Calculated properties

Task: estimate the r²SCAN result for trigonal Al$_{2}$Mo$_{3}$Ti$_{3}$C$_{4}$ (P3m1, #156).
Answer: mean density of states in a window of roughly ±0.4 eV centred on E$_{F}$ 0.398 states/eV per atom

Q: What does PBEsol+SOC give for trigonal Te(0001) surface (9.9 Å film) (remark: doubtful: it includes the strain energy of another functional's geometry)?
A: The γ$_{surf}$ is 0.4 J/m2.

Task: estimate the LDA result for trigonal GaInNAs(11-20) surface (P3m1, #156) (5.6 Å film).
Answer: E$_{vac}$ − E$_{VBM}$ 5.3 eV

Q: What does MACE-MPA-0 (machine-learned potential) give for rhombohedral ordered Sn$_{0.2}$Si$_{0.8}$C (R3m, #160)?
A: The heat of formation is 0.0 eV per atom.

Task: estimate the PBE result for monoclinic AlGaS$_{3}$(001) surface (C2/m, #12) (20.6 Å film).
Answer: E$_{vac}$ − E$_{VBM}$ 6.5 eV

Q: What does LDA give for orthorhombic ordered Hf$_{0.2}$Ti$_{0.8}$N(001) surface (Immm, #71) (7.6 Å film)?
A: The vacuum work function is 3.4 eV.

Task: estimate the PBEsol result for trigonal SnO$_{2}$(0001) surface (P3$_{1}$21, #152) (10.4 Å film).
Answer: E$_{vac}$ − E$_{VBM}$ 7.3 eV
In the lab, SnO2 (rutile, P42/mnm) shows an ionisation energy of 8.5 eV.

Q: What does SevenNet-0 (machine-learned potential) give for trigonal Si$_{4}$Ge$_{3}$C (P3m1, #156)?
A: The mixing enthalpy with respect to P63mc SiC and P63mc SiGe is 305.7 meV per atom.

Task: estimate the rev-vdW-DF2 result for GaAs(110) surface (8.0 Å film).
Answer: E$_{vac}$ − E$_{VBM}$ 5.1 eV
Experimentally, the (110) surface of GaAs (F-43m) has an ionisation energy of 5.48 eV (single crystal, (110) face, 1x1 surface).

Q: What does PBEsol give for Cd substituting for Ga (site 3 of 4) in Ga5Al3N8 (Cm) (1 in 10)?
A: The unit-cell edge length a is 10.35 Å, the b-axis length is 6.342 Å, the cell length c is 7.548 Å, the average nearest-neighbor distance at the 4-coordinate dopant site is 2.155 Å and the relative change in volume per atom is 2.231 %.

Q: What does r²SCAN give for a Mn atom occupying a Ni lattice site (site 2 of 2) in orthorhombic NiTh (Pnma, #62) (1 in 16)?
A: The substitution energy E$_{sub}$ is 1.6 eV.

Q: What does PBEsol give for rhombohedral Al$_{2}$S$_{3}$ (R-3c, #167)?
A: The cell volume per atom is 17 Å3/atom.

Q: What does PBE give for Zn substituting for Si in Ba3Al3SiGe2 (R32) (1 in 4)?
A: The mean density of states in a window of roughly ±0.4 eV centred on E$_{F}$ is 0.526 states/eV per atom.

Task: estimate the rev-vdW-DF2 result for a sheet of MoSeTe (P-3m1) (1 layer) (remark: doubtful).
Answer: E$_{vac}$ − E$_{VBM}$ 5.7 eV

Q: What does PBE give for the (11-20) surface of AgInTe2 (R3m) (9.3 Å film)?
A: The nearest-neighbor distance averaged over all atoms is 2.768 Å, the film thickness (nucleus to nucleus) is 8.010 Å and the separation of the closest pair of atoms is 2.718 Å.

Task: estimate the PBE result for Li2Zn2AsP (P-4m2).
Answer: bulk modulus B$_{0}$ 59 GPa

Q: What does PET-OMAD-S (machine-learned potential) give for Hf4AgIn (C2/m)?
A: The VRH shear modulus G is 29.36 GPa, the polycrystalline Young's modulus (Hill) is 80.58 GPa, the Poisson's ratio (Hill) is 0.372, the aggregate compressional wave velocity V$_{P}$ is 3.404 km/s, the transverse acoustic velocity v$_{T}$ in polycrystalline form is 1.535 km/s and the Θ$_{D}$ (elastic) is 187.4 K.

Task: estimate the WC result for hexagonal Ge(0001) surface (P6$_{3}$/mmc, #194) (7.4 Å film).
Answer: vacuum work function 3.7 eV
Measurements on Ge (Fd-3m) find a work function of 4.5 eV (contact potential).

Q: What does PBEsol give for neutral antisite In on the Al sublattice in hexagonal AlScIn$_{2}$O$_{6}$ (P-6m2, #187) (40-atom cell)?
A: The average outward displacement of the defect's nearest neighbors is 0.177 Å and the maximum host-atom displacement is 0.186 Å.

Q: What does HSE06@PBE give for the (11-20) surface of Cd2MgSeTe2 (P3m1) (9.1 Å film)?
A: The conduction band minimum below the vacuum level is 3.8 eV.

Q: What does PBEsol give for monoclinic Mo$_{2}$Ta$_{2}$AsP$_{3}$ (Cm, #8)?
A: The mean density of states in a window of roughly ±0.4 eV centred on E$_{F}$ is 0.353 states/eV per atom.

Q: What does MACE-MPA-0+D3(BJ) (machine-learned potential) give for cubic ordered InSb$_{0.75}$P$_{0.25}$ (P-43m, #215)?
A: The aggregate compressional wave velocity V$_{P}$ is 3.606 km/s, the transverse acoustic velocity v$_{T}$ in polycrystalline form is 1.779 km/s and the Θ$_{D}$ (elastic) is 186.7 K.

Q: What does SCAN give for phosgenite-type Pb$_{2}$CO$_{3}$Br$_{2}$ (remark: doubtful: it includes the strain energy of another functional's geometry)?
A: The heat of formation is -1.4 eV per atom.

Q: What does optB88-vdW give for hcp Cu (under -1.2% of biaxial strain in the (0001) plane) (remark: doubtful)?
A: The mean density of states in a window of roughly ±0.4 eV centred on E$_{F}$ is 0.305 states/eV per atom.

Task: estimate the PBE result for tetragonal ordered W$_{0.25}$Mo$_{0.75}$ (P4/mmm, #123).
Answer: cell volume per atom 16 Å3/atom

Q: What does r2SCAN+rVV10 give for the neutral Ge self-interstitial in monoclinic Sn$_{2}$GeSiO$_{8}$ (C2, #5) (24-atom cell, from the pure elements) (remark: doubtful: it includes the strain energy of another functional's geometry)?
A: The formation energy E$_{f}$ is 1.1 eV.

Task: estimate the LDA result for PtNiSi2 (Pmc21).
Answer: cell volume per atom 13 Å3/atom

Task: estimate the PBEsol result for neutral antisite Ga on the Sc sublattice in rhombohedral ScGaO$_{3}$ (R32, #155) (40-atom cell).
Answer: average outward displacement of the defect's nearest neighbors -0.069 Å and maximum host-atom displacement 0.109 Å

Task: estimate the PBE+D2 result for corundum V$_{2}$O$_{3}$(0001) surface (R-3c, #167) (9.5 Å film).
Answer: mean density of states in a window of roughly ±0.2 eV centred on E$_{F}$ 0.541 states/eV per atom, spin polarization near E$_{F}$ 54.37 % and largest single-site spin moment (m$_{max}$) 1.242 μB

Q: What does HSE06@PBE give for monoclinic ZnCd$_{2}$SSe$_{2}$(010) surface (Cm, #8) (6.3 Å film)?
A: The E$_{vac}$ − E$_{VBM}$ is 6.4 eV.

Task: estimate the HSE06+D3(BJ) result for an I atom occupying a Te lattice site (site 2 of 3) in tetragonal ordered Cd$_{0.4}$Zn$_{0.6}$Te (I-4m2, #119) (20% I) (remark: doubtful).
Answer: net spin magnetisation per cell 0.023 μB and largest single-site spin moment (m$_{max}$) 0.009 μB

Task: estimate the LAK result for a sheet of B2CSe (R3m) (1 layer) (remark: doubtful).
Answer: E$_{vac}$ − E$_{VBM}$ 4.0 eV